BiSbAs2O10 (P-1) (biaxially strained by +2% in the (100) plane, cell otherwise fixed) was studied in DFT-PBE, where its average nearest-neighbor distance equals 1.809 Å, its distance from bismuth to the closest atom in its first coordination shell equals 2.102 Å and its longest Bi–X distance (X = first-shell neighbor) equals 2.208 Å.

hexagonal La2O3 (-3% (0001) biaxial strain) was studied in DFT-PBEsol, where its cell volume per atom equals 15.6 Å^3/atom. In experiments on unstrained La2O3 (Ia-3), the volume is 18.62 Å³/atom (diffraction).